orthorhombic Y2Se3 (space group Pnma, no. 62), (001)-plane biaxial strain: -1% by rev-vdW-DF2 => effective mass of electrons 0.41 m_e
double perovskite Ba2CaOsO6, (111)-plane biaxial strain: +2.25% by r2SCAN => total magnetic moment per atom 0.20 μB/atom
moncheite (PtTe2) by rev-vdW-DF2 => V/N 26.3 Å³/atom [measured: volume 24.43 Å³/atom (diffraction)]
monoclinic ordered AlP0.5As0.25Sb0.25 (space group Cm, no. 8) by GFN1-xTB (tight binding) => bulk modulus 67 GPa
orthorhombic Lu3NbO7 (space group Cmcm, no. 63), in the La3NbO7 lattice by PBE => mean NN distance 2.158 Å, average distance from the Lu site to the atoms in its nearest-neighbour shell 2.509 Å
rhombohedral Ti8C5 (space group R-3m, no. 166) by PBE => E_form -0.79 eV atom⁻¹
monoclinic Ti2PtNiSi4 (space group Pm, no. 6), (001)-plane biaxial strain: -1.6% by MACE-MPA-0 (machine-learned potential) => V/N 14.5 Å³/atom
tetragonal Ba2TiPbO6 (space group P4/mmm, no. 123) by PBEsol (remark: doubtful) => electronic DOS in a window of about ±0.2 eV centered on the Fermi energy 0.035 states/eV per atom